Calculated properties

tetragonal Zn3PtGa4 (No. 123) by r2SCAN+SOC -> volume 15.7 Å³ per atom
tetragonal Cs4Na4PoTe3 (No. 107) by r²SCAN -> volume 41.3 Å³ per atom
Ga3AlPAs3 (Pmm2), +1.5% uniaxial strain along [010] by PBEsol+D3 -> volume 22.3 Å³ per atom
rhombohedral Sr4P2BrI (No. 166) by r²SCAN -> volume 33.4 Å³ per atom
MoP (P-6m2), +2% biaxial strain in the (11-20) plane by BLYP -> volume 15.7 Å³ per atom [expt.: unstrained MoP (P-6m2): volume 14.35 Å³/atom (diffraction)]
trigonal In2GaAlAs4 (No. 156) by r²SCAN -> volume 25.6 Å³ per atom
trigonal MgCd3S3Se (No. 156), at 1 GPa by CHGNet 0.3.0 (machine-learned potential) -> volume 25.9 Å³ per atom
trigonal In5GaSe3S3 (No. 156), +0.75% biaxial strain in the (0001) plane by HSE06+D3(BJ) -> volume 26.2 Å³ per atom
AgRhPbS4 (Imma) by PET-OMAD-S (machine-learned potential) -> volume 20.6 Å³ per atom
tetragonal BaAu2O4 (No. 88), -1.2% uniaxial strain along [001] by BEEF-vdW -> volume 16.1 Å³ per atom [expt.: unstrained BaAu2O4 (I41/a): volume 15.14 Å³/atom (diffraction)]
Ba2Cu3 (R-3m) by GGA-PBEsol -> volume 27.1 Å³ per atom
monoclinic SrCa3Ag8 (No. 8) by r²SCAN -> volume 23.7 Å³ per atom
TiTa3C2 (P3m1) by mBEEF -> volume 13.3 Å³ per atom
rhombohedral LaLuP2 (No. 166) by PET-OMAD-S (machine-learned potential) -> volume 23.5 Å³ per atom
CuAlCl4 (I-4) by SOGGA -> volume 24.2 Å³ per atom [expt.: CuAlCl4 (Pna21): volume 25.06 Å³/atom (293 K, diffraction)]
rhombohedral GaGeSb (No. 166) by r²SCAN -> volume 26.9 Å³ per atom
tetragonal CsRbHgGeSe4 (No. 82) by DFT-LDA -> volume 31.1 Å³ per atom
trigonal HfTi3Si2C6 (No. 156), -1.5% biaxial strain in the (0001) plane by r2SCAN-L -> volume 12.4 Å³ per atom
tetragonal PdRhIn2 (No. 123) by r²SCAN -> volume 17.0 Å³ per atom
alpha-Ti (P63/mmc) by BEEF-vdW -> volume 17.3 Å³ per atom [expt.: volume 17.66 Å³/atom (diffraction)]
cubic NbSi (No. 198) by HSE -> volume 15.8 Å³ per atom
tetragonal LuYInGa (No. 99) by r²SCAN -> volume 23.6 Å³ per atom
Cd5S4Se (Cm) by GGA-PBEsol -> volume 25.3 Å³ per atom
monoclinic Gd2In2Se5S (No. 8) by r2SCAN+D3(BJ) -> volume 28.5 Å³ per atom